With MACE-MPA-0+D3(BJ) (machine-learned potential), we obtain for RbCdInBr6 [P312] a volume of 36 Å³ per atom.
Calculations on CdBe2HgTe4 [I-42m] with HSE06 hybrid DFT yield a volume of 28 Å³ per atom.
With DFT (PBEsol), we obtain for TaNi2 [Fmmm] a volume of 13 Å³ per atom. Experimentally, TaNi2 (I4/mmm) has a volume of 13.11 Å³/atom (diffraction).
Calculations on MgHg3S2Te2 [Cm] with r2SCAN+D3(BJ) yield a volume of 30 Å³ per atom.
With DFT (PBEsol), we obtain for Cr2Co5Ir [I4/mmm] (remark: doubtful) a volume of 11 Å³ per atom.
Calculations on Ba2As5P [Cm] with mBEEF yield a volume of 28 Å³ per atom.
Calculations on Ta7Ir6 [R-3m] with r2SCAN meta-GGA yield a volume of 16 Å³ per atom.
With WC, we obtain for K3F2Br [Immm] a volume of 25 Å³ per atom.
With r2SCAN meta-GGA, we obtain for Fe2Al [I4/mmm] a volume of 12 Å³ per atom.
Calculations on ZrTiAs2Te2 [Imm2] with DFT (PBEsol) yield a volume of 21 Å³ per atom.
With DFT (PBEsol), we obtain for Ag2GeTe3 [Cm] a volume of 30 Å³ per atom.
Calculations on BaCa3Sn2Sb4 [C2] with PET-MAD-S 1.6 (machine-learned potential) yield a volume of 31 Å³ per atom.
Calculations on Ag3AsSe4 [Pmn21] with HSE06 hybrid DFT yield a volume of 26 Å³ per atom.
With PET-OMat-S+D3(BJ) (machine-learned potential), we obtain for Sb2SSe2 [C2/m] a volume of 26 Å³ per atom.
Calculations on YHfIr2 [Immm] with HSE12s yield a volume of 18 Å³ per atom.
With r2SCAN meta-GGA, we obtain for FeP [C2/m] a volume of 11 Å³ per atom. In experiments on FeP (Pna21), the volume is 11.65 Å³/atom (diffraction).
With r2SCAN meta-GGA, we obtain for K2TlBr3 [Immm] a volume of 37 Å³ per atom.
With DFT (PBEsol), we obtain for K2NaLiPbO4 [Cm] a volume of 15 Å³ per atom.
With DFT (PBEsol), we obtain for GeSb3 [R-3m] a volume of 27 Å³ per atom.
With SevenNet-0 (machine-learned potential), we obtain for MgZrRuRh [F-43m] a volume of 16 Å³ per atom.
Calculations on Fe6NiPtN2 [Fm-3m] with DFT (PBEsol) yield a volume of 11 Å³ per atom.
With r2SCAN+rVV10, we obtain for Ge4TeSe3 [Pm-3m] a volume of 23 Å³ per atom.
With PET-OMAD-S (machine-learned potential), we obtain for Ba4Au3Zn [Pmm2] a volume of 32 Å³ per atom.
Calculations on V3FeN [Cmcm] with MACE-MPA-0 (machine-learned potential) yield a volume of 11 Å³ per atom.
With r2SCAN meta-GGA, we obtain for Ir3B2 [Fdd2] a volume of 12 Å³ per atom.
Calculations on Ca2MoN3 [P-1] with r2SCAN+D3(BJ) yield a volume of 15 Å³ per atom.
With PET-OMAD-S (machine-learned potential), we obtain for LiLaAg2P2 [P-3m1] a volume of 18 Å³ per atom.
With rigid-ion Morse (force field), we obtain for BaMg2Ti2O7 [Cmm2] a volume of 12 Å³ per atom.
Calculations on Fe4Pd3Ni [C2/m] with DFT (PBEsol) yield a volume of 13 Å³ per atom.
Calculations on BaCaF2 [R-3m] with r2SCAN+rVV10+SOC yield a volume of 26 Å³ per atom.
With HSE06 hybrid DFT, we obtain for Mg3Hg2STe4 [Cm] a volume of 32 Å³ per atom.
With PET-MAD-S 1.6 (machine-learned potential), we obtain for YPd [P21/m] a volume of 22 Å³ per atom.